Simulation summary

HfSn$_2$GeO$_8$ in Pm by HSE06@PBE => theoretical widest gap near the Fermi level 2.936 eV, theoretical gap between filled and empty levels 2.936 eV
MoPb$_2$ in P6$_4$22, (0001) surface plane, 7.6 Å film by EAM (force field) => surface energy -0.08 J/m²
CuAgBr2 in P-4m2, neutral Br vacancy, 32-atom cell by r2SCAN+D3(BJ)-ATM => theoretical widest gap near the Fermi level 1.799 eV, theoretical gap between filled and empty levels 0.000 eV
SnSi9 in Cm, neutral Si vacancy (site 8 of 9), 30-atom cell by DFT-PBE (remark: doubtful: the moment doesn't fit the electron count, so bands are partly filled on this k-mesh) => net spin moment of the cell 0.666 μB, largest spin moment on one atom 0.092 μB
LaB$_6$ in Pm-3m, (111) surface plane, 11.9 Å film by DFT-PBEsol => work function 4.05 eV [experiment: work function = 2.8 eV (single crystal, (111) face, 300 K, field-emission retarding potential)]
alpha-PbO2-type GeO$_2$, Al$_{Ge}$, 1 in 8 by DFT-r2SCAN => net spin moment of the cell 1 μB, largest spin moment on one atom 0.107 μB
GaN in Cmc2$_1$, Al$_{Ga}$, under +1.2% of biaxial strain in the (11-20) plane, 1 in 16 by SevenNet-l3i5 (machine-learned potential) => substitution energy -1.93 eV
HfZrS2Se2 in Pm, neutral Hf interstitial, 24-atom cell, from the pure elements by PET-OMAD-S+D3(BJ) (machine-learned potential) => defect formation energy -1.80 eV
AlN, sheet by HSE06@PBE => theoretical band gap 4.05 eV
NbPO5 in P4/nmm by PBE0@PBE => theoretical widest gap near the Fermi level 6.079 eV, theoretical gap between filled and empty levels 6.079 eV
WRuO4 in Cmmm, under -2% of biaxial strain in the (010) plane ({110} on the underlying tetragonal axes) by DFT-PBE => lattice constant a 6.681 Å, lattice constant b 6.961 Å, lattice constant c 2.774 Å
FeCoNi in Imm2, (010) surface plane, 3.5 Å film by PET-OMat-S (machine-learned potential) => surface energy 2.46 J/m²
In$_2$AlGaTe$_4$ in P3m1, Zn$_{Al}$, 1 in 4 by rev-vdW-DF2 (remark: doubtful: the moment doesn't fit the electron count, so bands are partly filled on this k-mesh) => net spin moment of the cell 0.538 μB, largest spin moment on one atom 0.028 μB
Si$_3$C$_2$Ge in I-4m2 by SevenNet-l3i5 (machine-learned potential) (remark: doubtful: it relaxed to a cell whose proportions differ from the given one's by over 8%) => bulk modulus 128 GPa
Al$_2$O$_3$, (0001)-oriented slab, about 9 Å thick by DFT-PBEsol => lattice constant a 4.792 Å, mean distance to the nearest neighbour 1.800 Å, height between the outermost atoms 6.649 Å
CdSe in P6$_3$/mmc, (11-20) surface plane, 4.1 Å film by DFT-PBE => mean distance to the nearest neighbour 2.777 Å, distance between the film's outermost nuclei 2.692 Å, shortest distance between two atoms 2.777 Å
A-type Sc$_2$O$_3$, (0001) surface plane, 11.1 Å film by DFT-PBE => electron affinity 3.10 eV
ZnSe in I-4m2, P$_{Se}$, under -1% of biaxial strain in the (001) plane, 1 in 16 by PET-MAD-S 1.6+D3(BJ) (machine-learned potential) => substitution energy 1.69 eV
alpha-GeTe in R3m by DFT-r2SCAN (remark: doubtful) => theoretical widest gap near the Fermi level 0.678 eV, theoretical gap between filled and empty levels 0.678 eV [experiment: optical gap = 0.8 eV (crystalline, approximate absorption edge, probably Burstein-shifted above the true gap)]
B2 CoAl in Pm-3m, (110) surface, 10.0 Å film by DFT-PBEsol => work function 4.96 eV
Mg$_2$PtAg in P4/mmm by DFT-PBEsol => energy of formation -0.53 eV per atom
Zr$_2$N$_2$O in Pnma, (001) surface plane, 8.4 Å film by DFT-PBEsol => theoretical band gap 1.68 eV
Al$_2$InGaO$_6$ in R3, Va$_{O}^{0}$ (3-fold site), 40-atom cell, from the pure elements by LAK (remark: doubtful: it includes the strain energy of another functional's geometry) => defect formation energy 6.23 eV
Si$_3$N$_4$, (0001)-oriented slab, about 7 Å thick by DFT-r2SCAN => electron affinity 3.64 eV
TaSiC$_2$ in R3m by DFT-PBEsol => density of states within about 0.4 eV of the Fermi level 0.346 states/eV per atom
Nowotny–Juza LiZnP by DFT-PBEsol => lattice constant a 5.674 Å [experiment: a = 5.78 Å (antifluorite type)]
wurtzite MgSe in P6$_3$mc, (11-20) surface plane, 4.2 Å film by DFT-PBEsol => theoretical band gap 3.10 eV [experiment: bulk MgSe (zinc blende, F-43m): band gap = 4.05 eV (300 K)]
NaCl-type SnSb by DFT-PBEsol => lattice constant a 6.093 Å, density 7.062 g/cm³, mean distance to the nearest neighbour 3.046 Å, shortest distance between two atoms 3.046 Å [experiment: a = 6.13 Å (NaCl type), density = 6.94 g/cm³ (B1)]
Bi$_2$Sb$_4$Te$_5$Se in P3m1 by PBE+D4 => energy of mixing from Bi6Te5Se and Sb6Te5Se in the P3m1 structure 7.356 meV/atom
BiTeI in P3m1, 2D slab, 1 layer by r2SCAN+D3(BJ) => cleavage energy 0.24 J/m²
Bi$_3$SbS$_3$Te$_3$ in Cm by DFT-PBEsol (remark: without LO-TO splitting) => top optical phonon 228 cm⁻¹
La$_2$Cl$_3$I$_3$ in Amm2, O$_{i}^{0}$, 24-atom cell, from the pure elements by vdW-DF2 (remark: doubtful: it includes the strain energy of another functional's geometry) => defect formation energy -0.16 eV